r²SCANh gives rhombohedral Cr1 K1 Se1 Te1 (R3m, no. 160) a calculated largest energy gap near the Fermi level of 1.200 eV, a calculated gap between the highest occupied and lowest unoccupied levels of 1.200 eV and a largest atomic spin magnetic moment of 3.317 μ_B.
DFT-r2SCAN gives a neutral N vacancy (next to 1 Ga, 4 In and 1 Sc) in Sc2In3GaN6 (C2/m) (36-atom cell) a calculated largest energy gap near the Fermi level of 0.714 eV and a calculated gap between the highest occupied and lowest unoccupied levels of 0.000 eV.
DFT-PBEsol predicts that Dion–Jacobson CsBiNb2O7 has a calculated largest energy gap near the Fermi level of 2.557 eV and a calculated gap between the highest occupied and lowest unoccupied levels of 2.557 eV.
DFT-HSE06 gives selenium at the bismuth position (Se_{Bi}) in tetragonal Rb-Mg-Bi compound RbMgBi (P4/nmm, no. 129) (1 out of 8) a calculated largest energy gap near the Fermi level of 0.708 eV and a calculated gap between the highest occupied and lowest unoccupied levels of 0.000 eV.
DFT-PBEsol gives fluorine at the oxygen position (F_{O}) in hexagonal Ca4 Cl6 O1 (P63mc, no. 186) (1 out of 4) (remark: doubtful: the moment doesn't fit the electron count, so bands are partly filled on this k-mesh) a calculated largest energy gap near the Fermi level of 5.241 eV and a calculated gap between the highest occupied and lowest unoccupied levels of 0.000 eV.
DFT-HSE06 gives platinum at the aluminum position (Pt_{Al}) (next to 1 C and 3 N) in rhombohedral Al6 C3 N2 (R-3m, no. 166) (1 out of 24) a calculated largest energy gap near the Fermi level of 0.254 eV and a calculated gap between the highest occupied and lowest unoccupied levels of 0.000 eV.
DFT-PBEsol gives lead at the sodium position (Pb_{Na}) in monoclinic CsKNa2Te2 (cesium potassium sodium telluride) (C2/m, no. 12) (1 out of 8) a calculated largest energy gap near the Fermi level of 0.988 eV and a calculated gap between the highest occupied and lowest unoccupied levels of 0.500 eV.
DFT-HSE06 gives niobium at the tungsten position (Nb_{W}) in tetragonal CaWO4 (calcium tungsten oxide) (I41/amd, no. 141) (1 out of 6) a calculated largest energy gap near the Fermi level of 5.006 eV, a calculated gap between the highest occupied and lowest unoccupied levels of 0.693 eV, a total spin moment per cell of 1 μ_B and a largest atomic spin magnetic moment of 0.255 μ_B.
DFT-HSE06 gives a neutral vacant cadmium site (Va_{Cd}) (next to 4 Se) in orthorhombic Cd4 Se3 Te1 (Amm2, no. 38) (supercell size: 32 atoms) a calculated largest energy gap near the Fermi level of 1.280 eV and a calculated gap between the highest occupied and lowest unoccupied levels of 0.000 eV.
DFT-PBEsol predicts that chromium at the magnesium position (Cr_{Mg}) (4-fold site) in orthorhombic Mg2 O4 Si1 (Cmc21, no. 36) (1 out of 12) (remark: doubtful) has a calculated largest energy gap near the Fermi level of 2.360 eV. Experimentally, undoped Mg2 O4 Si1 (forsterite, Pnma) has a band gap of 8.4 eV (single crystal).
DFT-HSE06 predicts that palladium at the silicon position (Pd_{Si}) in eulytite (Bi4Si3O12) (1 out of 6) has a calculated largest energy gap near the Fermi level of 1.581 eV, a calculated gap between the highest occupied and lowest unoccupied levels of 1.508 eV, a total spin moment per cell of 2 μ_B and a largest atomic spin magnetic moment of 0.736 μ_B. As measured, undoped Bi4Si3O12 (I-43d) has an optical gap of 4.35 eV (single crystal, transmission cut-off wavelength).
revPBE0 predicts that tellurium at the iodine position (Te_{I}) (site 3 of 3) in triclinic Ba4 I5 P1 (P-1, no. 2) (1 out of 15) (remark: doubtful) has a calculated largest energy gap near the Fermi level of 1.887 eV.
DFT-PBEsol predicts that Ba substituting for K in vacancy-ordered double perovskite K2TiCl6 (Fm-3m) (1 in 8) has a calculated largest energy gap near the Fermi level of 2.163 eV and a calculated gap between the highest occupied and lowest unoccupied levels of 0.000 eV.
r²SCAN+rVV10 gives K2Mo2O7 (P-1) a calculated largest energy gap near the Fermi level of 3.984 eV and a calculated gap between the highest occupied and lowest unoccupied levels of 3.984 eV.
DFT-HSE06 gives monoclinic Ag1 Au1 Ba1 Se4 Sn1 (C2, no. 5) a calculated largest energy gap near the Fermi level of 1.130 eV and a calculated gap between the highest occupied and lowest unoccupied levels of 1.130 eV.
AM05 predicts that F substituting for O (site 2 of 8) in Ga3AlSiO8 (Cm) (1 in 16) has a calculated largest energy gap near the Fermi level of 2.737 eV and a calculated gap between the highest occupied and lowest unoccupied levels of 0.000 eV.